- ZnAl2O4 spinel [Fd-3m]: DFT-PBEsol lattice parameter a 8.112 angstrom, volumetric mass density 4.562 g/cm3, average nearest-neighbor distance 1.927 angstrom, shortest Al–neighbor distance in the first coordination shell 1.923 angstrom, first-shell Al bond distance (max.) 1.923 angstrom [lab value: a = 8.078 Å (cubic), density 4.62 g/cm³ (gahnite, 298 K, specific gravity)]
- fluorite-type cobalt disilicide [Fm-3m, no. 225]: DFT-PBEsol lattice parameter a 5.313 angstrom, volumetric mass density 5.098 g/cm3, average nearest-neighbor distance 2.301 angstrom, shortest Co–neighbor distance in the first coordination shell 2.301 angstrom, first-shell Co bond distance (max.) 2.301 angstrom [lab value: a = 5.37 Å (CaF2 type), density 4.9 g/cm³ (cubic, 298 K)]
- Pt3Cd3Ga2 [Pmm2, no. 25]: DFT-PBEsol lattice parameter a 4.315 angstrom, b-axis lattice constant 5.783 angstrom, lattice parameter c 5.356 angstrom, volumetric mass density 13.19 g/cm3, average nearest-neighbor distance 2.731 angstrom, shortest Cd–neighbor distance in the first coordination shell 2.726 angstrom
- Ge9C [Cm, no. 8], +1.5% (010) biaxial strain: DFT-PBEsol lattice parameter a 12.96 angstrom, b-axis lattice constant 3.837 angstrom, lattice parameter c 9.614 angstrom, volumetric mass density 5.307 g/cm3, average nearest-neighbor distance 2.294 angstrom, shortest C–neighbor distance in the first coordination shell 2.030 angstrom
- Sr3Ti2HfO9 [P4/mmm]: DFT-PBE lattice parameter a 4.026 angstrom, lattice parameter c 11.97 angstrom, volumetric mass density 5.827 g/cm3, average nearest-neighbor distance 2.141 angstrom
- orthorhombic ruthenium diboride, -1.6% axial strain in the [100] direction: DFT-PBEsol lattice parameter a 2.804 angstrom, b-axis lattice constant 4.650 angstrom, lattice parameter c 4.031 angstrom, volumetric mass density 7.753 g/cm3, average nearest-neighbor distance 1.923 angstrom, shortest B–neighbor distance in the first coordination shell 1.805 angstrom [lab value: RuB2 (Pmmn): a = 2.865 Å (neutron powder diffraction, on the paper's own axes); unstrained RuB2 (Pmmn): density 7.567 g/cm³ (X-ray)]
- ordered Ba0.5Ca0.5ZrO3 [Amm2, no. 38]: DFT-PBE lattice parameter a 8.333 angstrom, b-axis lattice constant 5.890 angstrom, lattice parameter c 6.013 angstrom, volumetric mass density 5.130 g/cm3, average nearest-neighbor distance 2.160 angstrom, minimum Zr–neighbor distance d_min 2.041 angstrom
- ferroelectric LiNbO3 [R3c], at 6 GPa: DFT-PBEsol lattice parameter a 5.047 angstrom, lattice parameter c 13.65 angstrom, volumetric mass density 4.891 g/cm3, average nearest-neighbor distance 1.900 angstrom, shortest Li–neighbor distance in the first coordination shell 1.982 angstrom, first-shell Li bond distance (max.) 2.197 angstrom [lab value: LiNbO3 (R3c) at ambient pressure: density 4.7 g/cm³ (single crystal, Li-deficient); LiNbO3 (trigonal, R3c) at ambient pressure: a = 5.15 Å (298 K)]
- ordered TaW0.5Mo0.5P2 [Pmm2, no. 25], +1% axial strain in the [100] direction: DFT-r2SCAN lattice parameter a 3.306 angstrom, b-axis lattice constant 6.485 angstrom, lattice parameter c 5.659 angstrom, volumetric mass density 10.48 g/cm3, average nearest-neighbor distance 2.478 angstrom, shortest Mo–neighbor distance in the first coordination shell 2.463 angstrom
- 8H-zinc sulfide, -3% (0001) biaxial strain: DFT-PBEsol lattice parameter a 3.674 angstrom, lattice parameter c 25.27 angstrom, volumetric mass density 4.382 g/cm3, average nearest-neighbor distance 2.286 angstrom, shortest S–neighbor distance in the first coordination shell 2.286 angstrom, first-shell S bond distance (max.) 2.308 angstrom [lab value: unstrained ZnS (8H, P63mc): a = 3.82, c = 24.96 Å; unstrained ZnS (wurtzite 2H, P63mc): density 4.09 g/cm³ (X-ray density)]
- Ho3V2Sn6 [Pmmn, no. 59]: DFT-PBE lattice parameter a 6.065 angstrom, b-axis lattice constant 9.196 angstrom, lattice parameter c 9.312 angstrom
- Ag6AsPS6 [R3], +2.4% uniaxial strain along [0001]: DFT-r2SCAN lattice parameter a 10.51 angstrom, lattice parameter c 9.469 angstrom, volumetric mass density 5.201 g/cm3, average nearest-neighbor distance 2.307 angstrom, shortest As–neighbor distance in the first coordination shell 2.281 angstrom, first-shell As bond distance (max.) 2.281 angstrom
- ordered Mg0.5Zn0.5O [P4/mmm, no. 123], +0.75% (001) biaxial strain: DFT-PBEsol lattice parameter a 3.026 angstrom, lattice parameter c 4.211 angstrom, volumetric mass density 5.239 g/cm3, average nearest-neighbor distance 2.106 angstrom, shortest Zn–neighbor distance in the first coordination shell 2.106 angstrom, first-shell Zn bond distance (max.) 2.140 angstrom
- WMo2ReS8 [Cm, no. 8], -3% axial strain in the [010] direction: r²SCAN+D3(BJ) lattice parameter a 25.42 angstrom, b-axis lattice constant 3.069 angstrom, lattice parameter c 5.540 angstrom, volumetric mass density 6.444 g/cm3, average nearest-neighbor distance 2.383 angstrom, shortest Re–neighbor distance in the first coordination shell 2.370 angstrom
- PdNi [P-3m1, no. 164], -2% (0001) biaxial strain: DFT-PBEsol lattice parameter a 2.593 angstrom, lattice parameter c 8.570 angstrom, volumetric mass density 10.99 g/cm3, average nearest-neighbor distance 2.503 angstrom, shortest Ni–neighbor distance in the first coordination shell 2.414 angstrom, first-shell Ni bond distance (max.) 2.613 angstrom
- β-cristobalite silica [I-42d, no. 122]: DFT-PBE lattice parameter a 5.042 angstrom, lattice parameter c 7.383 angstrom, volumetric mass density 2.127 g/cm3, average nearest-neighbor distance 1.626 angstrom, minimum Si–neighbor distance d_min 1.626 angstrom [lab value: a = 5.07, c = 7.17 Å (β-cristobalite); SiO2 (phase not stated): density 2.65 g/cm³ (crystalline)]
- ellisite (Tl3AsS3) [R3m], at 6 GPa: DFT-r2SCAN lattice parameter a 9.178 angstrom, lattice parameter c 6.725 angstrom, volumetric mass density 7.964 g/cm3, average nearest-neighbor distance 2.552 angstrom, shortest S–neighbor distance in the first coordination shell 2.236 angstrom, first-shell S bond distance (max.) 2.236 angstrom [lab value: Tl3AsS3 (ellisite, R3m) at ambient pressure: a = 9.571, c = 6.989 Å (hexagonal axes, X-ray diffraction), density 7.18 g/cm³ (calculated from X-ray cell)]
- elpasolite CLLC: DFT-r2SCAN lattice parameter a 10.73 angstrom, volumetric mass density 3.360 g/cm3, average nearest-neighbor distance 2.850 angstrom [lab value: a = 10.724 Å (elpasolite (cubic K2NaAlF6 type), powder X-ray diffraction); Cs2LiLaCl6 (elpasolite, Fm-3m): density 3.3 g/cm³ (single crystal, Ce-doped)]
- Nb5O12 [C2, no. 5]: DFT-PBE lattice parameter a 11.50 angstrom, b-axis lattice constant 7.962 angstrom, lattice parameter c 6.619 angstrom, volumetric mass density 3.783 g/cm3, average nearest-neighbor distance 1.864 angstrom, angle β between the conventional lattice vectors a and c 108.1 degrees
- Cd2GeSiO6 [R3], +2.4% uniaxial strain along [0001]: DFT-r2SCAN lattice parameter a 4.976 angstrom, lattice parameter c 15.37 angstrom, volumetric mass density 6.372 g/cm3, average nearest-neighbor distance 1.894 angstrom, shortest Cd–neighbor distance in the first coordination shell 2.192 angstrom, first-shell Cd bond distance (max.) 2.198 angstrom
- Ta2W3 [Fmmm, no. 69], +1.2% (010) biaxial strain: DFT-PBEsol lattice parameter a 3.226 angstrom, b-axis lattice constant 4.493 angstrom, lattice parameter c 22.79 angstrom, volumetric mass density 18.36 g/cm3, average nearest-neighbor distance 2.750 angstrom, shortest Ta–neighbor distance in the first coordination shell 2.766 angstrom
- ordered W0.25Mo0.75S2 [Cm, no. 8], +0.5% axial strain in the [001] direction: PBE+D3(BJ) lattice parameter a 24.07 angstrom, b-axis lattice constant 3.151 angstrom, lattice parameter c 5.492 angstrom, volumetric mass density 5.821 g/cm3, average nearest-neighbor distance 2.401 angstrom, shortest S–neighbor distance in the first coordination shell 2.399 angstrom
- Si3Ge2Sn [Imm2], -1% biaxial strain in the (001) plane: DFT-PBE lattice parameter a 4.020 angstrom, b-axis lattice constant 4.026 angstrom, lattice parameter c 17.43 angstrom, volumetric mass density 4.100 g/cm3, average nearest-neighbor distance 2.449 angstrom, shortest Sn–neighbor distance in the first coordination shell 2.573 angstrom
- LaMnPS [P4/nmm, no. 129], 8 GPa: DFT-PBEsol lattice parameter a 3.718 angstrom, lattice parameter c 9.763 angstrom, volumetric mass density 6.322 g/cm3, average nearest-neighbor distance 2.510 angstrom, shortest La–neighbor distance in the first coordination shell 2.876 angstrom, first-shell La bond distance (max.) 3.267 angstrom
- α-MgH2 [P42/mnm], at 8 GPa: DFT-PBE lattice parameter a 4.288 angstrom, lattice parameter c 2.939 angstrom, volumetric mass density 1.618 g/cm3, average nearest-neighbor distance 1.847 angstrom, shortest Mg–neighbor distance in the first coordination shell 1.847 angstrom, first-shell Mg bond distance (max.) 1.888 angstrom [lab value: MgH2 (P42/mnm) at ambient pressure: a = 4.517, c = 3.021 Å; MgH2 (tetragonal, P42/mnm) at ambient pressure: density 1.45 g/cm³ (298 K)]
- La2FeAlO6 [Fm-3m, no. 225]: DFT-PBEsol lattice parameter a 7.539 angstrom, volumetric mass density 7.078 g/cm3, average nearest-neighbor distance 2.034 angstrom
- HfSiS [P4/nmm]: DFT-PBEsol lattice parameter a 3.502 angstrom, lattice parameter c 7.919 angstrom, volumetric mass density 8.163 g/cm3, average nearest-neighbor distance 2.578 angstrom [lab value: a = 3.52, c = 8 Å (tetragonal PbFCl type)]
- Li2CdV2O7 [I4/mmm, no. 139]: PBE+U lattice parameter a 3.782 angstrom, lattice parameter c 17.61 angstrom
- Ba2OsCdC6 [Fm-3m]: DFT-PBEsol lattice parameter a 8.607 angstrom, volumetric mass density 6.766 g/cm3, average nearest-neighbor distance 2.225 angstrom
- Fe6SnGe2Si3 [P3m1]: DFT-PBEsol lattice parameter a 4.993 angstrom, lattice parameter c 7.596 angstrom, volumetric mass density 6.918 g/cm3, average nearest-neighbor distance 2.389 angstrom
- Ag2PdP2O7 [C2/c], -1% biaxial strain in the (010) plane: DFT-PBE lattice parameter a 16.33 angstrom, b-axis lattice constant 5.779 angstrom, lattice parameter c 8.537 angstrom, volumetric mass density 4.768 g/cm3, average nearest-neighbor distance 1.713 angstrom, shortest O–neighbor distance in the first coordination shell 1.511 angstrom [lab value: Ag2PdP2O7 (C2/c): a = 15.739, b = 5.718, c = 8.187 Å (single crystal, 293 K, single-crystal X-ray diffraction, on the paper's own axes)]
- Gd3BWO9 [P63, no. 173]: PBE+U lattice parameter a 8.700 angstrom, lattice parameter c 5.486 angstrom [lab value: a = 8.565, c = 5.403 Å (hexagonal, 300 K, powder XRD)]